According to HSE06 hybrid DFT, an isolated sheet of In2SeS (+2.4% equibiaxial in-plane strain) (remark: doubtful) has an IP of 6.7 eV.
According to DFT (PBEsol), Zn2STe [P3m1] (-1.5% biaxial strain in the (11-20) plane) has a minimum optical phonon frequency ω_min at the Γ point (imaginary modes negative) of 42.78 cm^-1.
According to DFT (PBEsol), SnPbZr2O6 [Pmm2, no. 25] has a theoretical band gap of 1.6 eV.
At the PET-OMAD-S (machine-learned potential) level, Cu3PS4 [P21] shows a volume of 17 A^3/atom. When Cu3PS4 (Pmn21) is measured, the volume is 17.52 Å³/atom (diffraction).
At the PET-MAD-S 1.6 (machine-learned potential) level, TlCl [Fm-3m, no. 225] (+0.75% shear, axes [110] and [001]) shows an energy difference ΔE with respect to the unstrained lattice of 0.018 meV per atom and a shear stress component of 0.018 GPa.
According to PET-OMat-S (machine-learned potential), Ni3Cd3AlAs [Pmm2, no. 25] has a volume of 16 A^3/atom.
According to BLYP, Mg2ZnO3 [P-3m1, no. 164] (remark: doubtful) has a direction-averaged hole mass m_h (harmonic mean) of 1.764 m0.
According to DFT (PBEsol), CoAg3 [Cmmm, no. 65] has a formation energy per atom of 0.3 eV/atom.
According to SevenNet-0 (machine-learned potential), Ga4AlSbAs4 [R3m, no. 160] (remark: without LO-TO splitting) has an ω_max(Γ) of 295 cm^-1.
At the MACE-MPA-0 (machine-learned potential) level, AuSbTe2 [R3m, no. 160] shows a formation energy per atom of -0.1 eV/atom.
According to DFT-LDA, LuNi5 [P6/mmm, no. 191] (+2.4% equibiaxial strain in (11-20)) has a net magnetic moment μ of 0.1 Bohr magnetons per atom.
At the PET-OMAD-S (machine-learned potential) level, In3As2Sb [I-4m2, no. 119] (remark: without LO-TO splitting) shows an ω_max(Γ) of 202 cm^-1.
At the TPSS level, KScN2I2 [P4/mbm] shows an electronic density of states near the Fermi level (within about 0.4 eV) of 0.373 states/eV per atom.
According to PBE+D3, antiperovskite La3InN (pressure: 1 GPa) has a minimum optical phonon frequency ω_min at the Γ point (imaginary modes negative) of 74.79 cm^-1.
According to PBEsol+U, VO [R-3m, no. 166] (-0.5% strain applied along the [0001] axis) has a highest spin magnetic moment among all atomic sites of 2.527 μB.
According to PET-OMat-S (machine-learned potential), GaB5N5P [P3m1, no. 156] (-2.4% equibiaxial strain in (0001)) has an energy difference ΔE with respect to the unstrained lattice of 15.44 meV per atom and an average of the two in-plane principal stresses (tension taken as positive) of -13.87 GPa.
According to PET-MAD-S 1.6 (machine-learned potential), Pb2SSe [Fd-3m, no. 227] has an isotropic aggregate V_S of 1.781 km/s and a Debye temperature Θ_D from the average sound velocity of 194.6 K.
According to optB88-vdW, SnGeBi2Te5 [R3m] has a formation energy per atom of -0.2 eV/atom.
At the DFT (PBEsol) level, CuO [P63mc, no. 186] shows a ρ_calc of 5.995 g/cm³, an average nearest-neighbor distance of 1.898 Å, an a-axis lattice constant of 3.084 Å, a cell parameter along the c axis of 5.349 Å and a mean distance d_avg of the 4 nearest atoms from the Cu site of 1.931 Å. Experimentally, CuO (monoclinic, C2/c) has a density of 6.45 g/cm³ (293 K).
At the SevenNet-0 (machine-learned potential) level, Fe3TeO6 [R3, no. 146] (+0.75% strain applied along the [0001] axis) shows a volume of 12 A^3/atom.
At the DFT (PBEsol) level, Co5Pt2SiGe3 [P-6m2, no. 187] (pressure: 6 GPa) shows a theoretical band gap of 0.0 eV.
At the PET-OMAD-S (machine-learned potential) level, Cr3Si-type V3Ge (+1% strain applied along the [111] axis) shows an energy difference ΔE with respect to the unstrained lattice of 0.688 meV per atom and a σ (uniaxial, tension positive) of 1.706 GPa.
According to PBE0@PBE, Mo2S3Se [P3m1, no. 156] (+3% equibiaxial strain in (0001)) has a theoretical band gap of 1.4 eV. Measurements on Mo2S3Se (alloy, P63/mmc) find an optical gap of 1.79 eV (1 layer, photoluminescence).
At the HSE06@PBE level, an isolated sheet of SnGeBi4Te8 shows a theoretical band gap of 1.0 eV.
At the PET-MAD-S 1.6 (machine-learned potential) level, Hf2ZrNb2N5 [I4mm, no. 107] (+1.6% equibiaxial strain in (100)) shows a volume of 12 A^3/atom.
According to DFT (PBE), InBP2 [R3m, no. 160] has an electronic density of states near the Fermi level (within about 0.2 eV) of 0.077 states/eV per atom.
According to DFT (PBEsol), CuAu-type LiBi (+1.6% strain applied along the [100] axis) (remark: doubtful: the k-mesh, or the interpolation on it, may be too coarse) has a minimum optical phonon frequency ω_min at the Γ point (imaginary modes negative) of 182.0 cm^-1.
According to WC, BaRu2Sb2S [P4/mmm, no. 123] has an electronic density of states near the Fermi level (within about 0.2 eV) of 0.894 states/eV per atom, a spin polarisation in the vicinity of the Fermi level of -4.59 % and a highest spin magnetic moment among all atomic sites of 0.513 μB.
At the rVV10 level, WMo3O12 [Pm] (+2.4% biaxial strain in the (001) plane) shows a volume of 13 A^3/atom.
At the GW (G₀W₀@PBE) level, LiH [Fm-3m, no. 225] (+3.6% shear, axes [110] and [001]) shows a theoretical direct gap E_g,dir of 4.829 eV.
At the DFT (PBEsol) level, ZrWTi2C4 [R-3m, no. 166] (+1.5% equibiaxial strain in (0001)) shows a volume of 11 A^3/atom.
At the PBE+D3(BJ) level, Hf2ZrSe4Te2 [C2/m, no. 12] shows an electronic density of states near the Fermi level (within about 0.2 eV) of 0.172 states/eV per atom.